Simulation summary

We ran DFT-r2SCAN on calcia (space group Cmcm, no. 63) and found that its lowest optical phonon at the zone centre (negative if imaginary) is 77.87 cm⁻¹, its mean electronic relative permittivity is 3.386 and its long-wavelength refractive index (mean over directions) is 1.840. Experimentally, CaO (Fm-3m) has an electronic permittivity of 3.4 (square of refractive index) and a refractive index of 1.837 (at 600 nm).
When OSc6Y2 (space group Fm-3m, no. 225) is calculated with DFT-PBEsol, the lowest optical phonon at the zone centre (negative if imaginary) is 96.18 cm⁻¹.
We ran DFT-r2SCAN on C3N6Y2 (space group C2/m, no. 12) and found that its lowest optical phonon at the zone centre (negative if imaginary) is 110.5 cm⁻¹, its mean lattice thermal conductivity at 300 K is 9.566 W/(m K) and its mean lattice thermal conductivity at 300 K with a single isotope of each element is 9.571 W/(m K).
When BrMgO (space group C2/m, no. 12) is calculated with DFT (LDA), the lowest optical phonon at the zone centre (negative if imaginary) is -207.8 cm⁻¹.
When YLu3C2F4 (space group Cm) is calculated with DFT-PBEsol, the lowest optical phonon at the zone centre (negative if imaginary) is 97.50 cm⁻¹.
When Pd2Ti (space group I4/mmm, no. 139) ([001] axis strained uniaxially by -2%) is calculated with PET-MAD-S 1.6 (machine-learned potential), the lowest optical phonon at the zone centre (negative if imaginary) is 141.4 cm⁻¹.
When TiNbMoZn (space group P4mm) (-3% uniaxial strain along [001]) is calculated with DFT-PBEsol, the lowest optical phonon at the zone centre (negative if imaginary) is 153.5 cm⁻¹.
When Al3AsGa3Sb5 (space group P3m1, no. 156) is calculated with DFT-PBEsol, the lowest optical phonon at the zone centre (negative if imaginary) is 30.43 cm⁻¹, the mean lattice thermal conductivity at 300 K is 19.22 W/(m K), the lattice thermal conductivity across the c axis at 300 K is 22.36 W/(m K) and the mean lattice thermal conductivity at 300 K with a single isotope of each element is 19.52 W/(m K).
We ran MACE-MPA-0 (machine-learned potential) on Nb4N5 (space group I4/m) and found that its lowest optical phonon at the zone centre (negative if imaginary) is 85.39 cm⁻¹.
We ran DFT-r2SCAN on Cd2Cs2Po2S (space group C2/m, no. 12) ([001] axis strained uniaxially by +3%) and found that its lowest optical phonon at the zone centre (negative if imaginary) is 31.85 cm⁻¹.
When In3Ti5 (space group Cmmm, no. 65) is calculated with PET-OMat-S (machine-learned potential), the lowest optical phonon at the zone centre (negative if imaginary) is 84.00 cm⁻¹.
When NbMo2 (space group P4/nmm) is calculated with PET-MAD-S 1.6 (machine-learned potential), the lowest optical phonon at the zone centre (negative if imaginary) is 84.10 cm⁻¹.